First-principles data

rhombohedral ordered AlAs0.2Sb0.8 (R3m), P = 1.5 GPa
functional: optB88-vdW
calculated band gap: 0.59 eV

monoclinic Ge2PtSe2S4 (Cm)
functional: hybrid DFT (HSE06)
calculated band gap: 1.19 eV

hexagonal MoO3 (P6_3)
functional: DD-RSH-CAM
calculated band gap: 4.28 eV
experiment: MoO3 (orthorhombic alpha-MoO3, Pnma): band gap = 3.2 eV

Cd4Zn3S5Te2 (R3m), +0.5% biaxial strain in the (0001) plane
functional: WC
calculated band gap: 0.00 eV

monoclinic Hf2PtSe3STe2 (Cm)
functional: M05
calculated band gap: 1.53 eV

InGa2P3 (I-4m2), +1.5% biaxial strain in the (001) plane
functional: hybrid DFT (HSE06)
calculated band gap: 1.95 eV

monoclinic ordered Cd0.25Zn0.75Se0.75Te0.25 (Cm), [001] axis strained uniaxially by -1.5%
functional: hybrid DFT (HSE06)
calculated band gap: 1.35 eV

tetragonal BaYSe2F (P4/mmm)
functional: hybrid DFT (HSE06)
calculated band gap: 2.40 eV

orthorhombic NbW (Cmmm)
functional: HSEsol
calculated band gap: 0.00 eV

Zr4Ta4Se3S (I4mm), on the lattice of Ti4Ta4Se3S
functional: vdW-DF3-opt2
calculated band gap: 0.00 eV

orthorhombic Ta2Nb2CN3 (Pmm2)
functional: DFT-PBEsol
calculated band gap: 0.00 eV

rock salt BaO (Fm-3m), [001] axis strained uniaxially by +1.6%
functional: GLLB-SC
calculated band gap: 4.53 eV
experiment: unstrained BaO (rocksalt, Fm-3m): band gap = 4.0 eV